compound & space group & system & theory & remark & result & lab value \\
\hline
W$_2$MoS$_5$Se & - & two-dimensional (2D) nanosheet, uniaxial strain of -0.5% parallel to the shortest primitive vector & Stillinger-Weber (force field) & - & strain energy 0.253 meV/atom; 2D uniaxial stress σ (positive in tension) -0.568 N/m & - \\
ZrVCl$_6$ (zirconium vanadium chloride) & Fm-3m & - & PBEsol & not the ground state & theoretical density 2.571 g/cm³; average nearest-neighbor distance 2.413 angstrom; length of lattice vector a 9.715 angstrom; average distance from the V site to its 6 nearest neighbors 2.408 angstrom & - \\
ordered Sn$_{0.75}$Si$_{0.25}$O$_2$ & Immm & (001) in-plane biaxial strain of +2.25% & PBEsol & - & direction-averaged hole mass m$_h$ (harmonic mean) 1.454 m₀; strain energy 16.16 meV/atom; mean biaxial stress (tension positive) 10.29 GPa & - \\
rhombohedral Sb & - & P = 6 GPa & PBEsol & - & length of lattice vector a 4.214 angstrom; cell length c 10.46 angstrom; theoretical density 7.536 g/cm³; average nearest-neighbor distance 2.908 angstrom; shortest Sb–neighbor distance in the first coordination shell 2.908 angstrom; longest Sb bond length in the first coordination shell 2.908 angstrom & Sb (R-3m) at ambient pressure: a = 4.31, c = 11.279 Å (powder, 298 K); Sb (alpha (grey), rhombohedral, R-3m) at ambient pressure: density = 6.68 g/cm³ (298 K) \\
GeBiSbS$_4$ & R3m & - & LDA & - & direction-averaged hole mass m$_h$ (harmonic mean) 0.247 m₀ & - \\
B2 KCl & Pm-3m & - & PET-MAD-S 1.6 (machine-learned potential) & - & V/N 27 Å³/atom & KCl (Fm-3m): volume = 31.15 Å³/atom (diffraction) \\
ordered Ge$_{0.5}$Si$_{0.5}$O$_2$ & F-43m & - & SevenNet-0+D3(BJ) (machine-learned potential) & - & ΔH$_f$ -2.2 eV per atom & - \\
ordered In$_{0.5}$Ga$_{0.5}$S$_{0.75}$Se$_{0.25}$ & P3m1 & (0001) in-plane biaxial strain of +0.5% & revPBE+D3(BJ) & - & calculated electronic band gap 0.9 eV & - \\
intermetallic Nb$_5$Sn$_3$ & I4/mcm & - & PET-OMAD-S (machine-learned potential) & - & lowest ω$_{opt}$(Γ) (< 0 if imaginary) 82.51 1/cm & - \\
Ba2ZrSnO6 & P4/mmm & +3.6% biaxial strain in the (110) plane & PBEsol & - & length of lattice vector a 5.911 angstrom; cell length c 4.323 angstrom; theoretical density 6.393 g/cm³; average nearest-neighbor distance 2.262 angstrom; shortest Ba–neighbor distance in the first coordination shell 2.955 angstrom; longest Ba bond length in the first coordination shell 3.045 angstrom & - \\
wurtzite AlP & - & (0001) in-plane biaxial strain of +2% & PBE & - & strain energy 9.343 meV/atom; mean biaxial stress (tension positive) 3.420 GPa & - \\
ReMoS$_4$ (rhenium molybdenum sulfide) & P-3m1 & - & r²SCAN+rVV10 & - & near-Fermi-level density of states (DOS, window half-width ≈ 0.4 eV) 0.440 states/eV per atom & - \\
Li$_4$MnCo$_3$O$_8$ (lithium manganese cobalt oxide) & R-3m & (0001) in-plane biaxial strain of -1% & PET-OMat-S (machine-learned potential) & - & strain energy 1.885 meV/atom; mean biaxial stress (tension positive) -3.642 GPa & - \\
Sb$_3$Se$_4$Br & C2/m & - & SevenNet-l3i5 (machine-learned potential) & - & V/N 30 Å³/atom & - \\
ordered Sc$_{0.5}$Al$_{0.5}$N & C2/m & (001) in-plane biaxial strain of +3% & HSE06 & - & calculated direct gap E$_g$,dir 2.666 eV & - \\
NbW$_3$S$_7$Se & Pm & under uniaxial strain of +0.75% in the [010] direction & PBE+D3(BJ) & - & longest S bond length in the first coordination shell 2.454 angstrom; mean lateral strain ε$_{lat}$ -0.123 % & - \\
CsCl-type CsF & Pm-3m & - & GW (G0W0@LDA) & - & calculated direct gap E$_g$,dir 9.157 eV & - \\
Mg4ZnO5 & C2/m & - & r²SCAN & - & calculated electronic band gap 4.1 eV & - \\
SnPtS$_4$ (tin platinum sulfide) & C2/m & biaxially strained by +2% in the (100) plane, cell otherwise fixed & PBE+D3(BJ) & - & direction-averaged hole mass m$_h$ (harmonic mean) 0.617 m₀; strain energy 9.475 meV/atom; mean biaxial stress (tension positive) 3.663 GPa & - \\
ordered Ge$_{1.5}$Sn$_{1.5}$N$_4$ & P-6 & (0001) in-plane biaxial strain of +2.4% & LAK & - & calculated electronic band gap 0.9 eV & - \\
hexagonal LiI & - & biaxially strained by -2.25% in the (0001) plane, cell otherwise fixed & PBEsol & - & calculated direct gap E$_g$,dir 4.414 eV & LiI (P63mc): optical gap = 6.12 eV (film, exciton spectrum) \\
intermetallic Ca$_2$AgSn & Amm2 & - & PBEsol & doubtful: the k-mesh, or the interpolation on it, may be too coarse & near-Fermi-level density of states (DOS, window half-width ≈ 0.2 eV) 0.548 states/eV per atom; average electron speed at the Fermi level 4.218 10⁵ m/s & - \\
Ti$_2$SiN & R-3m & (11-20) in-plane biaxial strain of +0.75% & r²SCAN & - & cell length c 19.68 angstrom; theoretical density 4.520 g/cm³; average nearest-neighbor distance 2.240 angstrom; shortest Si–neighbor distance in the first coordination shell 2.721 angstrom; longest Si bond length in the first coordination shell 2.996 angstrom; strain perpendicular to the (11-20) plane -0.696 % & - \\
intermetallic CoCu$_3$ & Cmmm & (001) in-plane biaxial strain of -1.5% & PET-OMat-S (machine-learned potential) & - & V/N 11 Å³/atom & - \\
WReO$_6$ (tungsten rhenium oxide) & P4/mmm & under uniaxial strain of +3% in the [001] direction & PET-OMAD-S (machine-learned potential) & - & strain energy 21.11 meV/atom; σ$_{uniaxial}$ (tensile > 0) 16.00 GPa & - \\
CsCl-type RuAl & - & - & CHGNet 0.3.0 (machine-learned potential) & - & Hill shear modulus 45.59 GPa; Young's modulus (Voigt–Reuss–Hill average) 127.2 GPa; stiffness matrix element C11 263.6 GPa; stiffness matrix element C12 170.6 GPa; stiffness matrix element C44 44.99 GPa; Poisson's ratio (Voigt–Reuss–Hill average) 0.395 & shear modulus = 106 GPa (polycrystal, experimental column of Table 8), Young's modulus = 271 GPa (polycrystal, experimental column of Table 8), Poisson's ratio = 0.28 (polycrystal, experimental column of Table 8) \\
TaVC2 & P4/mmm & - & PBEsol & - & ΔH$_f$ -0.5 eV per atom & - \\
TiN (titanium nitride) & P6$_3$/mmc & under uniaxial strain of -1% in the [11-20] direction & PBEsol & - & V/N 10 Å³/atom & unstrained TiN (Fm-3m): volume = 9.49 Å³/atom (diffraction) \\
ordered NaMg$_{0.5}$Cd$_{0.5}$ & P6$_3$/mmc & - & vdW-DF-cx & - & near-Fermi-level density of states (DOS, window half-width ≈ 0.2 eV) 0.503 states/eV per atom & - \\
PbS3Si & R3c & under uniaxial strain of -1% in the [0001] direction & PBEsol & - & length of lattice vector a 6.612 angstrom; cell length c 21.05 angstrom; theoretical density 4.145 g/cm³; average nearest-neighbor distance 2.218 angstrom; shortest S–neighbor distance in the first coordination shell 2.047 angstrom; longest S bond length in the first coordination shell 2.047 angstrom & - \\
Rb$_5$PI$_2$ & P4/mmm & P = 2 GPa & PBE+D3(BJ) & - & change in cell volume -17.96 % & - \\
ScB$_7$N$_8$ & Cm & under uniaxial strain of +3% in the [010] direction & GFN1-xTB (tight binding) & - & strain energy 16.53 meV/atom; σ$_{uniaxial}$ (tensile > 0) 19.11 GPa & - \\